First-principles data

tetragonal BK3P2 (space group P4_2/mnm) | DFT (r2SCAN) | V/N: 32 A^3/atom [measured: BK3P2 (C2/c): volume = 29.20 Å³/atom (diffraction)]
β-Fe2O5P | DFT-PBE | V/N: 11 A^3/atom [measured: volume = 11.08 Å³/atom (293 K, diffraction)]
Mg2Hg4Si3Te11 (space group P1) | DFT (r2SCAN) | V/N: 34 A^3/atom
orthorhombic BaCl3Na (space group Cmcm) | r2SCAN+rVV10 | V/N: 27 A^3/atom
cubic AlOs3 (space group Fm-3m) | DFT (r2SCAN) | V/N: 14 A^3/atom
PaAu2Ge2 (space group C2/m) | DFT (r2SCAN) | V/N: 20 A^3/atom
orthorhombic CrF7HfRb (space group Cmc2_1) | r2SCAN+U | V/N: 15 A^3/atom
triclinic Fe3O12Y4 (space group P-1) | r2SCAN+U | V/N: 12 A^3/atom
Y3Sc5O12 (space group Pm) | DFT (r2SCAN) | V/N: 12 A^3/atom
BaIBr (space group P3m1) | rev-vdW-DF2 | V/N: 45 A^3/atom
SrNi3O6 (space group P2/m) | DFT (r2SCAN) | V/N: 12 A^3/atom
orthorhombic Be2Ge2O7Pb (space group Pmn2_1) | DFT (r2SCAN) | V/N: 12 A^3/atom
Cs2NaBr3 (space group Pmmm) | r2SCAN+rVV10 | V/N: 38 A^3/atom
cubic F6Rb2Sn (space group Fm-3m) | r2SCAN+U | V/N: 18 A^3/atom
NaSmB4O8 (space group P21212) | DFT (r2SCAN) | V/N: 11 A^3/atom
cubic AlH6K2Na (space group Fm-3m) | DFT-PBE | V/N: 13 A^3/atom
trigonal Mo2O8Zr (space group P-3m1) | r2SCAN+U | V/N: 17 A^3/atom [measured: Mo2O8Zr (C2/c): volume = 13.00 Å³/atom (diffraction)]
tetragonal CsS2Sc (space group I-42d) | hybrid DFT (HSE06) | V/N: 34 A^3/atom
MgBe2O3 (space group Cmc21) | hybrid DFT (HSE06) | V/N: 8 A^3/atom
rhombohedral CdNiO6Te (space group R3) | r2SCAN+U | V/N: 12 A^3/atom
cubic PdSbSn (space group F-43m) | DFT (r2SCAN) | V/N: 23 A^3/atom
cubic K3Se4Ta (space group I-43m), no spin | DFT (r2SCAN) | V/N: 33 A^3/atom
trigonal Bi4GeS7 (space group P-3m1) | r2SCAN+D4 | V/N: 25 A^3/atom
BaSr2Ti2O7 (space group I4/mmm) | DFT (r2SCAN) | V/N: 13 A^3/atom